According to PBE+U, Pb5HfV4O15 in Pmm2 has a magnetic moment per atom of 0.00 Bohr magnetons per atom.
According to LDA, CuAu-type NiPt has a magnetic moment per atom of 0.46 Bohr magnetons per atom. Experimentally, Ni0.5Pt0.5 (alloy, Fm-3m) has a saturation moment per atom of 0.22 μB (average moment per atom).
At the LDA level, MnCoS2 in R-3m (+2% uniaxial deformation along [0001]) shows a magnetic moment per atom of 1.08 Bohr magnetons per atom.
According to r²SCAN, Rb3MnF7 in P4/mbm has a magnetic moment per atom of 0.27 Bohr magnetons per atom.
According to WC, Fe2Au3 in I4/mmm has a magnetic moment per atom of 1.20 Bohr magnetons per atom.
According to AM05, FePtMn2 in F-43m has a magnetic moment per atom of 1.94 Bohr magnetons per atom.
At the GGA-PBEsol level, CrTiCN in Cm ((001) plane strained biaxially by +3%) shows a magnetic moment per atom of 0.00 Bohr magnetons per atom.
At the r²SCAN level, α-cobalt metal ((0001) plane strained biaxially by -4.5%, remaining dimensions unchanged) shows a magnetic moment per atom of 1.75 Bohr magnetons per atom. In experiments on unstrained Co (P63/mmc), the saturation moment per atom is 1.72 μB (single crystal, Magnetization curves down to 2.4 K).